[DFT (r2SCAN)] cubic zirconium ruthenium carbide (ZrRu3C) (Pm-3m): volume = 14 A^3/atom
[PBE0] rhombohedral ZnCdSSe (R3m), -4.5% uniaxial strain along [0001], other dimensions held: calculated electronic band gap = 2.5 eV; vs experimental value: Cd0.5Zn0.5S0.5Se0.5 (wurtzite, P63mc): band gap = 2.45 eV (film, 300 K, optical transmission)
[DFT-PBEsol] orthorhombic mercury molybdenum nitride (Hg3MoN4) (Pmn21): θD from elastic constants = 211.4 K, harmonic mean of the directional hole effective masses = 1.114 m₀
[r²SCAN+D3(BJ)] monoclinic PoCl (C2/m), +1.5% biaxial strain in the (001) plane: volume = 32 A^3/atom
[r²SCAN+SOC] MgIr2ZnGa2 (P-3m1): electronic density of states near the Fermi level (within about 0.2 eV) = 0.352 states/eV per atom
[vdW-DF-C09] orthorhombic TaTi2Mo9 intermetallic (Immm): calculated electronic band gap = 0.0 eV
[hybrid DFT (HSE06)] Pt5Ni (P4/mmm) (remark: doubtful; without LO-TO splitting): highest optical phonon frequency at Γ = 235 cm⁻¹
[GW (G₀W₀@HSE06)] chalcopyrite copper indium sulfide: calculated electronic band gap = 1.0 eV; vs experimental value: band gap = 1.5 eV (chalcopyrite, 298 K)
[DFT (r2SCAN)] Rb2Ga2SiGe (P-6m2), +3% biaxial strain in the (0001) plane: lowest zone-centre optic mode frequency (negative when imaginary) = 43.74 cm⁻¹
[rev-vdW-DF2] ThSi2-type YSi2 (I41/amd), +1% biaxial strain in the (001) plane: electronic density of states near the Fermi level (within about 0.2 eV) = 0.419 states/eV per atom, energy relative to the unstrained structure = 0.898 meV per atom, average in-plane normal stress (+ tensile, − compressive) = 0.625 GPa
[DFT (r2SCAN)] BeZn4SeTe4 (Imm2) (remark: without LO-TO splitting): highest optical phonon frequency at Γ = 463 cm⁻¹
[SCAN] C15 Cr2Nb, -2.4% uniaxial strain along [110]: electronic density of states near the Fermi level (within about 0.2 eV) = 1.029 states/eV per atom
[DFT-PBEsol] trigonal AlIn2P2As (P3m1), +1% biaxial strain in the (0001) plane, other dimensions held: energy relative to the unstrained structure = 2.475 meV per atom, average in-plane normal stress (+ tensile, − compressive) = 1.593 GPa
[DFT-PBEsol] MgPd5As (P4/mmm) (remark: without LO-TO splitting): highest optical phonon frequency at Γ = 257 cm⁻¹
[AM05] trigonal lead zirconium hafnium oxide (Pb3Zr2HfO9) (P3m1): harmonic mean of the directional hole effective masses = 0.954 m₀
[HISS+SOC] tetragonal titanium gallium germanide (Ti4GaGe) (P4/mmm): calculated electronic band gap = 0.0 eV
[MS0] orthorhombic Zn3CdTe3Se (Pmm2): me* = 0.10 m₀
[DFT-PBEsol] rhombohedral RhKTeSe (R3m): largest normal-mode wavenumber at the simulation cell's Brillouin-zone center = 218.0 cm⁻¹, formation energy referenced to the R-3m phases of KRhSe2 and KRhTe2 = 5.615 meV per atom
[DFT (r2SCAN)] monoclinic lead zinc copper oxide (Pb4ZnCuO6) (C2/m): volume = 16 A^3/atom
[DFT (r2SCAN)] trigonal GaBNP (P3m1): volume = 12 A^3/atom
[DFT (LDA)] rhombohedral SnSb2Te4 (R-3m), +2.4% biaxial strain in the (0001) plane, other dimensions held (remark: without LO-TO splitting): highest optical phonon frequency at Γ = 156 cm⁻¹; vs experimental value: unstrained SnSb2Te4 (R-3m): highest zone-centre phonon = 160.9 cm⁻¹ (Raman scattering)
[PET-OMAD-S (machine-learned potential)] MgSn2HgSe4 (P2/m): volume = 24 A^3/atom
[DFT (r2SCAN)] trigonal Hg2Cd4STe5 (P3m1): lowest zone-centre optic mode frequency (negative when imaginary) = 13.39 cm⁻¹
[DFT (r2SCAN)] In2Si2O7 (P21/c) (remark: without LO-TO splitting): highest optical phonon frequency at Γ = 1199 cm⁻¹; vs experimental value: In2Si2O7 (C2/m): highest zone-centre phonon = 1175 cm⁻¹ (infrared spectroscopy)